Al1 Cu1 (space group P3m1) by PBEsol → N(E) within ~0.2 eV of EF 0.293 states/eV per atom, mean carrier speed at the Fermi energy 7.875 10⁵ m/s, unscreened plasma energy averaged over polarisation directions 6.873 eV, free-carrier plasma energy in the ab plane 6.852 eV, ħω_p,c 6.916 eV, (ρλ)_avg over directions 10.36 10⁻¹⁶ Ω m²
rock-salt ScS (space group Fm3̄m) by PBEsol → average volume per atom 17 Å³/atom; vs experimental value: volume = 17.23 Å³/atom (diffraction)
ZnCdTe2 (space group P-4m2) by r2SCAN (remark: doubtful: it includes the strain energy of another functional's geometry) → CdTe–ZnTe mixing energy (F4̄3m endmembers as reference) 12.49 meV/atom
wurtzite SiGe (space group P63mc), -1.6% biaxial strain in the (0001) plane by r2SCAN → average volume per atom 21 Å³/atom